Simulation summary

LDA run on C4H6S2 (P2_1/c, #14) finished: theoretical E_g (direct) = 1.641 eV
HSE06 run on Pb3CdS3Se (R3m, #160) finished: theoretical E_g (direct) = 1.139 eV
r2SCAN run on barium zinc sulfide (Ba2ZnS3) (Pnma, #62), ε_biax = +0.8% in the (001) plane finished: theoretical E_g (direct) = 2.344 eV [measured: unstrained Ba2ZnS3 (Pnma): band gap 3.18 eV (powder, optical absorption spectrum)]
r²SCAN+D3(BJ) run on C3Se8 (P-1), at 1.5 GPa finished: theoretical E_g (direct) = 1.346 eV
HSE06 run on beryllium tin lead phosphide (Be2SnPbP4) (I-4, #82) finished: theoretical E_g (direct) = 1.197 eV
WC run on Pb3SeTe2 (I4/mmm, #139) finished: theoretical E_g (direct) = 0.286 eV
evGW0@r²SCAN run on cadmium tin oxide (CdSnO2) (Imma, #74) finished: theoretical E_g (direct) = 1.879 eV
evGW0@r²SCAN run on Ba3ZnTaNbO9 (P3m1, #156), in the Sr3ZnTaNbO9 lattice finished: theoretical E_g (direct) = 5.342 eV
B1WC run on magnesium copper gallium telluride (MgCuGaTe3) (Cm, #8), in the MgCuInTe3 lattice finished: theoretical E_g (direct) = 1.069 eV
PBEsol run on chromium tungsten fluoride (CrWF6) (R-3, #148) (remark: doubtful: the gap is so narrow that the bands may be crossed or inverted) finished: theoretical E_g (direct) = 0.213 eV
r2SCAN run on potassium silver cobalt chloride (K2AgCoCl6) (P-3m1, #164) finished: theoretical E_g (direct) = 1.243 eV
HSE06@PBE run on yttrium gold oxide (YAuO2) (P6_3/mmc, #194) finished: theoretical E_g (direct) = 3.407 eV